DFT results

Experiment gives unstrained TiNiO3 (R-3) a volume of 10.08 Å³/atom (diffraction). We ran B3LYP on ilmenite TiNiO3 (-1.5% uniaxial strain along [0001]) (remark: not the ground state) and found that its V/N is 10.2 Å³/atom.
Experiment gives Ba2Ge (Pnma) a volume of 38.42 Å³/atom (diffraction). We ran SCAN on Ba2Ge (space group #225) and found that its V/N is 43.2 Å³/atom.
When VW (space group Cmmm) is calculated with MACE-MPA-0 (machine-learned potential), the V/N is 14.9 Å³/atom.
As measured, VLiMgO4 (Cmcm) at ambient pressure has a volume of 10.80 Å³/atom (293 K, diffraction). When VLiMgO4 (space group #63) (at 5 GPa) is calculated with r2SCAN meta-GGA, the V/N is 10.2 Å³/atom.
When AgRhF4 (space group Cmmm) is calculated with HSE06+D3(BJ), the V/N is 14.8 Å³/atom.
When CuMgKS2 (space group #13) (at 1.5 GPa) is calculated with HSE06 hybrid DFT, the V/N is 22.8 Å³/atom.
As measured, unstrained CdS (F-43m) has a volume of 24.81 Å³/atom (diffraction). We ran Stillinger-Weber (force field) on hawleyite (CdS) (-2% uniaxial strain along [110]) and found that its V/N is 24.5 Å³/atom.
When NbTiC (space group #160) is calculated with SCAN, the V/N is 13.7 Å³/atom.
When Co2SrGeP (space group #107) is calculated with MACE-MPA-0 (machine-learned potential), the V/N is 17.5 Å³/atom.
When Be2Zn2S3Te (space group Amm2) (at 4 GPa) is calculated with r2SCAN meta-GGA, the V/N is 18.1 Å³/atom.
When Ca2PSb2 (space group #71) is calculated with optB86b-vdW, the V/N is 25.8 Å³/atom.
We ran HSE06 hybrid DFT on NbW2B2 (space group #127) and found that its V/N is 11.7 Å³/atom.
We ran r2SCAN meta-GGA on Al3In2As3P2 (space group #160) (+0.5% biaxial strain in the (0001) plane) and found that its V/N is 24.2 Å³/atom.
We ran HSE06 hybrid DFT on BaSrZnSeO6 (space group F-43m) and found that its V/N is 12.1 Å³/atom.
We ran HSE06 hybrid DFT on Ca3CoC4 (space group C2/m) (+0.5% biaxial strain in the (100) plane) and found that its V/N is 15.4 Å³/atom.
We ran MACE-MPA-0 (machine-learned potential) on MoTaSi (space group #63) and found that its V/N is 15.5 Å³/atom.